DFT results

CuGaSSe (Pmm2) by r2SCAN meta-GGA → average volume per atom 20.1 Å^3/atom
MgCu₂N₂ (P3̄m1) by GGA-PBE → average volume per atom 10.7 Å^3/atom
SnGeSb₄Te₈ (R3̄m), external pressure of 1.5 GPa by DFT-LDA → average volume per atom 29.5 Å^3/atom
LaTi₂BiO₆ (R32) by GGA-PBEsol → average volume per atom 12.0 Å^3/atom
In3AlP2As2 (Pmm2) by LAK → average volume per atom 26.6 Å^3/atom
BiSb3SeTe5 (R3m), +0.75% uniaxial strain along [001] by PBE+D3(BJ) → average volume per atom 31.1 Å^3/atom
ZrSi2O6 (C222), +2% uniaxial strain along [100] by rigid-ion Morse (force field) → average volume per atom 17.8 Å^3/atom
NaAg4P2 (R-3m) by SevenNet-0 (machine-learned potential) → average volume per atom 19.4 Å^3/atom
Cs2Ba2Cl3Br3 (Pmm2) by r2SCAN meta-GGA → average volume per atom 45.9 Å^3/atom
Ti₃CrMo₂N₆ (P6̄), under biaxial strain of -0.75% in the (0001) plane by SevenNet-0 (machine-learned potential) → average volume per atom 10.5 Å^3/atom
AgCuAu2Sn2 (Cmcm), -1.2% biaxial strain in the (001) plane by r2SCAN meta-GGA → average volume per atom 19.0 Å^3/atom
W₃MoS₈ (P6̄m2) by vdW-DF-cx → average volume per atom 17.7 Å^3/atom
KLaTi₂O₆ (Amm2), uniaxial strain ε = -1% along [100] by PET-OMAD-S (machine-learned potential) → average volume per atom 12.0 Å^3/atom
In2TeS (Fmmm) by r2SCAN meta-GGA → average volume per atom 30.2 Å^3/atom
wurtzite InSb, uniaxial strain ε = +1.6% along [11̄00] by SevenNet-0 (machine-learned potential) → average volume per atom 36.7 Å^3/atom; vs lab value: unstrained InSb (F-43m): volume 33.98 Å³/atom (diffraction)
Fe2Co2Ni (R3m) by GGA-PBEsol → average volume per atom 10.7 Å^3/atom
ScGa₄AlN₆ (P3m1) by GGA-PBE → average volume per atom 12.1 Å^3/atom
HfZr₃O₈ (P4/mmm), external pressure of 5 GPa by GGA-PBEsol → average volume per atom 10.6 Å^3/atom
ZrTa₄C₅ (R3̄m), external pressure of 15 GPa by GGA-PBE → average volume per atom 11.0 Å^3/atom
MgCu₂SiO₄ (P3̄m1) by rigid-ion Morse (force field) → average volume per atom 11.0 Å^3/atom
Ga₃AlSb₂As₂ (P3m1) by PET-OMat-S (machine-learned potential) → average volume per atom 27.0 Å^3/atom
Sr₂WReO₆ (Fm3̄m) by GGA-PBEsol → average volume per atom 12.3 Å^3/atom
Mg2Mn3O5 (C2/m) by PBE+U → average volume per atom 10.7 Å^3/atom
MgSnAs₂ (R3m), uniaxial strain ε = +1.5% along [0001] by MACE-MPA-0 (machine-learned potential) → average volume per atom 28.9 Å^3/atom
Sc2FeSi2 (C2/m) by GGA-PBE → average volume per atom 16.3 Å^3/atom
InGa₂Al₃N₆ (P31m) by r2SCAN+D3(BJ) → average volume per atom 11.4 Å^3/atom
YScAl₂O₆ (P3̄m1), under biaxial strain of +2.4% in the (101̄0) plane by CHGNet 0.3.0 (machine-learned potential) → average volume per atom 11.6 Å^3/atom
BaTaO₃ (Pm3̄m), under biaxial strain of -1% in the (111) plane by GGA-PBEsol → average volume per atom 13.4 Å^3/atom
GaAl₂PAs₂ (P3m1), uniaxial strain ε = +1.5% along [0001] by PBEsol+D3 → average volume per atom 22.0 Å^3/atom
L12 FeNi3 (Pm-3m) by GGA-PBEsol → average volume per atom 10.6 Å^3/atom; vs lab value: volume 11.14 Å³/atom (diffraction)
AlGa₃O₆ (Cm), uniaxial strain ε = +1% along [001] by GFN1-xTB (tight binding) → average volume per atom 11.1 Å^3/atom
Ga2Al2SiO8 (C2/m), +1.6% biaxial strain in the (001) plane by GGA-PBE → average volume per atom 10.4 Å^3/atom